Computed values

Within DFT (PBEsol), Ga7Nb10 (space group P-31m, no. 162) is found to have a density of states within about 0.4 eV of the Fermi level of 0.512 states/eV per atom, a shear modulus (Hill average) of 94.60 GPa, a Young's modulus (Hill average) of 240.3 GPa, an elastic constant C11 of 320.3 GPa, an elastic constant C12 of 116.2 GPa and an elastic constant C13 of 95.98 GPa. A15 GeMo3 was studied in DFT (r2SCAN), where its shear modulus (Hill average) equals 128.3 GPa, its Young's modulus (Hill average) equals 329.1 GPa, its elastic constant C11 equals 461.2 GPa, its elastic constant C12 equals 147.9 GPa, its elastic constant C44 equals 112.3 GPa and its Poisson's ratio (Hill average) equals 0.283. S4Sc5Se (space group R-3m, no. 166) was studied in hybrid DFT (HSE06), where its volume equals 18.0 Å³ per atom. Within DFT (r2SCAN), C2TiZr2 (space group Immm, no. 71) is found to have a density of states within about 0.2 eV of the Fermi level of 0.502 states/eV per atom, a shear modulus (Hill average) of 102.3 GPa, a Young's modulus (Hill average) of 255.3 GPa, a Poisson's ratio (Hill average) of 0.247, a longitudinal speed of sound in a polycrystal of 7.217 km/s and a transverse speed of sound in a polycrystal of 4.183 km/s. Within TM, Cu3Nb (space group Fm-3m, no. 225) is found to have an energy of formation of 0.09 eV per atom. AlB2-type B2Cr (space group P6/mmm, no. 191) (-1% uniaxial strain along [0001]) was studied in DFT (PBEsol), where its volume equals 7.4 Å³ per atom. In experiments on unstrained B2Cr (P6/mmm), the volume is 7.82 Å³/atom (diffraction). CoCuTi (space group I4mm, no. 107) was studied in MACE-MPA-0 (machine-learned potential), where its elastic constant C44 equals 82.19 GPa and its Poisson's ratio (Hill average) equals 0.331. Within hybrid DFT (HSE06), Np2Rh2Sn (space group P4/mbm, no. 127) (+3% uniaxial strain along [001]) is found to have a density of states within about 0.2 eV of the Fermi level of 0.512 states/eV per atom, a spin polarisation near the Fermi level of 29.30 % and a largest spin moment on one atom of 3.464 μB.